{"formula": "potassium lithium aluminum antimonide (K2LiAlSb2)", "sg": "#72", "xc": "PBE", "volume [Å³ per atom]": 30.6}
{"formula": "Mn-Ag-Au compound Mn4AgAu", "sg": "#123", "xc": "r2SCAN", "maximum local magnetic moment [μB]": 4.00, "saturation magnetisation μ_0M_s [T]": 0.00, "absolute spin polarisation at the Fermi level [%]": 0.0, "min(E_non-FM) − EFM [meV per magnetic atom]": -352}
{"formula": "NiFeO5P", "sg": "#15", "case": "transition: Néel", "xc": "r2SCAN linear response, Monte Carlo", "Néel temperature from linear-response theory [K]": 308}
{"formula": "MgF2", "sg": "R-3", "xc": "r2SCAN+U", "volume [Å³ per atom]": 17.6, "experiment": "MgF2 (P42/mnm): volume 10.73 Å³/atom (diffraction)"}
{"formula": "Cs4PdAu4", "sg": "I4/mmm", "xc": "PBE", "ρ_calc [g/cm^3]": 6.71, "decomposition energy ΔEd (compound minus competing phases) [meV/atom]": 99, "E_coh per atom [eV/atom]": 2.27, "density of states at the Fermi level [per eV per atom]": 0.02}
{"formula": "calcium palladium boride (Ca2Pd9B6)", "sg": "#191", "xc": "PBE", "ρ_calc [g/cm^3]": 7.29, "decomposition energy ΔEd (compound minus competing phases) [meV/atom]": 166, "E_coh per atom [eV/atom]": 4.68, "density of states at the Fermi level [per eV per atom]": 0.26}
{"formula": "rubidium strontium sulfide (Rb2SrS2)", "sg": "#72", "xc": "HSE06", "computed minimum vertical gap between the valence and conduction bands [eV]": 3.40}
{"formula": "BeCN2", "sg": "P21/c", "xc": "r2SCAN", "volume [Å³ per atom]": 7.5}
{"formula": "Na2FeCl4", "sg": "Pbam", "xc": "r2SCAN+U+rVV10", "maximum altermagnetic splitting ΔE_max [eV]": 0.06, "average altermagnetic (AM) splitting of opposite-spin bands [eV]": 0.006, "stabilization energy of the best altermagnetic state over the best non-altermagnetic state [meV per magnetic atom]": 0.2}
{"formula": "BaSiO2S", "sg": "Pna21", "xc": "r2SCAN+rVV10", "computed band gap Eg [eV]": 4.52}
{"formula": "GdYS3", "sg": "Cmcm", "xc": "r2SCAN+rVV10", "ρ_calc [g/cm^3]": 4.97, "decomposition energy ΔEd (compound minus competing phases) [meV/atom]": 18, "E_coh per atom [eV/atom]": 5.96}
{"formula": "iron fluoride (Fe2F7)", "sg": "#74", "xc": "r2SCAN+U", "volume [Å³ per atom]": 13.7}
{"formula": "Mn3O6H5", "sg": "#1", "xc": "r2SCAN+U+rVV10", "computed minimum vertical gap between the valence and conduction bands [eV]": 1.61}
{"formula": "La-Au-Al compound LaAuAl", "sg": "#44", "xc": "r2SCAN", "decomposition energy ΔEd (compound minus competing phases) [meV/atom]": -18, "density of states at the Fermi level [per eV per atom]": 0.52}
{"formula": "titanium vanadium hydride (TiVH4)", "sg": "#123", "xc": "r2SCAN", "maximum local magnetic moment [μB]": 1.34, "saturation magnetisation μ_0M_s [T]": 0.49, "absolute spin polarisation at the Fermi level [%]": 4, "min(E_non-FM) − EFM [meV per magnetic atom]": 50}
{"formula": "perovskite VMnO3", "xc": "r2SCAN", "ρ_calc [g/cm^3]": 5.21, "decomposition energy ΔEd (compound minus competing phases) [meV/atom]": 51, "E_coh per atom [eV/atom]": 5.64, "density of states at the Fermi level [per eV per atom]": 0.26}
{"formula": "Y2Pt2AuPb2", "sg": "P-4m2", "xc": "r2SCAN", "ρ_calc [g/cm^3]": 12.17, "decomposition energy ΔEd (compound minus competing phases) [meV/atom]": 60, "E_coh per atom [eV/atom]": 4.90, "density of states at the Fermi level [per eV per atom]": 0.38}
{"formula": "chromium diselenide (CrSe2)", "sg": "#58", "xc": "r2SCAN", "computed band gap Eg [eV]": 0.00, "experiment": "CrSe2 (1H (trigonal prismatic) monolayer, P63/mmc): band gap 0.75 eV (monolayer, film, nanostructure, scanning tunneling spectroscopy)"}
{"formula": "iron vanadium selenide (FeV2Se4)", "sg": "#12", "xc": "r2SCAN+rVV10", "volume [Å³ per atom]": 19.0}
{"formula": "SiH2Br2", "sg": "P21/m", "xc": "HSE06", "computed minimum vertical gap between the valence and conduction bands [eV]": 5.97}
{"formula": "actinium oxybromide (AcOBr)", "sg": "#129", "xc": "r2SCAN+rVV10", "shear modulus μ [GPa]": 34, "Young's modulus [GPa]": 88}
{"formula": "NaAsS2", "sg": "#14", "xc": "DD-RSH-CAM with spin-orbit coupling", "computed Eg^dir − Eg (DD-RSH-CAM) [eV]": 0.00}
{"formula": "potassium carbide (K2C2)", "sg": "#142", "xc": "HSE06", "computed band gap Eg [eV]": 4.52}
{"formula": "titanium vanadium rhodium arsenide (Ti2VRh3As3)", "sg": "#119", "case": "(001) facet", "xc": "PET-MAD, on a structure that it relaxed and DFT didn't", "E_ads(O) (MLIP relaxation and energy) [eV]": -1.10, "energy of adsorption of OH from a machine-learning force field (MLFF) at the MLFF-relaxed geometry [eV]": -1.59, "ΔE_ads(O) − ΔE_ads(OH) (MLIP energies, MLIP-relaxed geometry) [eV]": 0.48}